When CsCl-type CsBr [Pm-3m] is calculated with GW (G0W0 from PBE), the theoretical E_g^dir is 6.694 eV. Experimentally, it has a band gap of 7.3 eV (CsCl type, mostly low-temperature values). We ran PBEsol on MgZnO₂ [No. 166] (+1.5% biaxial strain parallel to (0001)) and found that its theoretical E_g^dir is 2.824 eV. As measured, MgZnO2 (alloy, P63mc) has a band gap of 4.5 eV (film). We ran LDA on AlBAs₂ [No. 160] (-0.8% biaxial strain parallel to (0001)) and found that its theoretical E_g^dir is 0.639 eV. We ran HSE06@PBE on InAlO3 [R3m] (-1% biaxial strain in the (0001) plane) and found that its theoretical E_g^dir is 4.295 eV.